At the r2SCAN+rVV10 level, TiCoAs in Pnma shows a formation energy of -0.79 eV per atom.

At the HSE06 level, cesium hexafluorostannate (Cs$_2$SnF$_6$) in No. 164 shows a calculated least direct gap of 8.00 eV, a density of 4.56 g/cm³ and an energy above competing phases of -57 meV/atom.

At the r²SCAN level, potassium germanium trichloride (KGeCl$_3$) in No. 19 shows an electronic permittivity by r2SCAN of 3.11.

At the r²SCAN level, CdNiSb₂ in P3̄m1, No. 164 (no spin) shows a density of 7.81 g/cm³, a cohesive energy of 2.80 eV/atom and a states at Fermi level of 0.40 per eV per atom.

At the PBE level, LaRh$_3$Si$_2$ in No. 191 shows a volume of 16.9 Å³ per atom.

According to r²SCAN, BaLaCu$_4$O$_8$ in No. 71 (remark: the magnetic order is undecided) has a largest atomic moment of 0.17 μB, a magnetisation of 0.06 T, a size of the spin polarisation at Fermi level of 98 % and a lead of parallel spins over the best other order of 1 meV per magnetic atom.

According to r²SCAN, Ba2TiVS6 in P-3m1 has a calculated band gap of 0.24 eV.

At the r2SCAN+rVV10 level, As2SeS in Pc shows a net magnetic moment of 0.00 μB per atom.

According to HSE06, CaMg8O9 in Immm has a calculated band gap of 6.21 eV.

According to r²SCAN, CoGa$_2$ in No. 123 has a formation energy of -0.20 eV per atom.

According to r2SCAN+U, iron tetrapolyvanadate (Fe$_2$V$_4$O$_{13}$) in No. 10 has a volume of 19.3 Å³ per atom. When Fe2V4O13 (P21/c) is measured, the volume is 14.63 Å³/atom (153 K, diffraction).

At the PBE level, CaF2-type PtGa$_2$ shows a formation energy of -0.57 eV per atom.